DFT results

Compound & Space group & System & Theory & Remark & Cell volume per atom [Å^3/atom] & experimental value \\
\hline
InAuS3 & C2/c & -1.2% biaxial strain in the (100) plane & PET-OMAD-S (machine-learned potential) & - & 21 & - \\
tetragonal Ni₃PtSi₄ & #123 & - & PET-OMat-S (machine-learned potential) & - & 12 & - \\
rhombohedral ordered Mg₀.₄Cd₀.₂Zn₀.₄O & #160 & (101̄0) in-plane biaxial strain of +1.5% & GGA-PBE & - & 13 & - \\
trigonal TiHf₂N₃ & #164 & - & GGA-PBE & - & 11 & - \\
cubic BiScO₃ (bismuth scandate) & #221 & - & GGA-PBEsol & - & 13 & BiScO3 (C2): volume 13.73 Å³/atom (diffraction) \\
monoclinic Mo₂W₃Ta & #8 & [010] axis strained uniaxially by -3% & GGA-PBEsol & - & 16 & - \\
rhombohedral AlCuC₂O₆ & #148 & - & BLYP & - & 10 & - \\
tetragonal Al₂LuLaO₆ & #123 & - & GGA-PBE & - & 11 & - \\
wurtzite Si₀.₅Ge₀.₅ & - & (0001) in-plane biaxial strain of -2.4% & PET-OMat-S (machine-learned potential) & - & 21 & - \\
monoclinic ordered In₀.₈₇₅Ga₀.₁₂₅P₀.₇₅As₀.₂₅ & #6 & - & MACE-MPA-0+D3(BJ) (machine-learned potential) & - & 26 & - \\
PbAl2TiO6 & I-42m & - & r²SCAN & - & 10 & - \\
tetragonal SnF₂ (stannous fluoride) & #92 & [100] axis strained uniaxially by +1.6% & GGA-PBE & doubtful & 20 & unstrained SnF2 (P212121): volume 18.11 Å³/atom (diffraction) \\
tetragonal Pd₂SrAs₂ & #129 & - & SevenNet-l3i5 (machine-learned potential) & - & 21 & - \\
monoclinic Ga₄N₂PAs & #6 & - & PET-OMat-S (machine-learned potential) & - & 17 & - \\
tetragonal AuAgO & #123 & 2.5 GPa & GGA-PBEsol & - & 15 & - \\
monoclinic ordered Mg₀.₇₅Hg₀.₂₅S₀.₅Se₀.₅ & #8 & - & PET-OMat-S (machine-learned potential) & - & 26 & - \\
AlFe₂B₂ MAB phase & - & (100) in-plane biaxial strain of +1% & GGA-PBE & - & 9 & unstrained AlFe2B2 (Cmmm): volume 9.28 Å³/atom (diffraction) \\
alpha-lithium nitride & - & [0001] axis strained uniaxially by -1% & GGA-PBEsol & - & 11 & unstrained Li3N (P6/mmm): volume 11.36 Å³/atom (diffraction) \\
monoclinic gallium(III) selenide & - & (100) in-plane biaxial strain of -0.5% & GGA-PBE & - & 26 & unstrained Ga2Se3 (Cc): volume 24.56 Å³/atom (diffraction) \\
YGa2 & P6/mmm & -1.5% uniaxial strain along [0001] & MACE-MPA-0 (machine-learned potential) & - & 21 & unstrained YGa2 (P6/mmm): volume 21.10 Å³/atom (diffraction) \\
tetragonal Ti₃SrBa₂O₉ & #99 & (100) in-plane biaxial strain of +1.5% & rigid-ion Morse (force field) & - & 13 & - \\
hexagonal SnCdTe₂ & #187 & - & rVV10 & - & 41 & - \\
trigonal ordered Hg₀.₅Zn₀.₅Se & #156 & [0001] axis strained uniaxially by -2% & GGA-PBEsol & - & 25 & - \\
orthorhombic ReMo₃S₈ & #44 & [100] axis strained uniaxially by -2.4% & GFN1-xTB (tight binding) & doubtful: it relaxed to a cell whose proportions differ from the given one's by over 8% & 18 & - \\
rock-salt SnTe & Fm-3m & - & GGA-PBEsol & - & 31 & volume 31.11 Å³/atom (diffraction) \\
tetragonal In₄La₃Ge & #140 & (110) in-plane biaxial strain of +0.75% & CHGNet 0.3.0 (machine-learned potential) & - & 29 & - \\
cubic Ca₃AsCl₃ & #221 & - & AM05 & - & 27 & - \\
orthorhombic MoTiSi₄ & #38 & (100) in-plane biaxial strain of +1.2% & GGA-PBEsol & - & 14 & - \\
rhombohedral ordered Sc₀.₇₅In₀.₂₅N & #166 & - & GGA-PBE & - & 12 & - \\
hexagonal In₃CoLu₂ & #194 & [0001] axis strained uniaxially by -1.2% & GGA-PBEsol & - & 20 & - \\
Pb4SnS5 & I4/mmm & at 2 GPa & SevenNet-0 (machine-learned potential) & - & 26 & - \\
cubic AgMg₂Li & #225 & - & MACE-MPA-0 (machine-learned potential) & - & 19 & - \\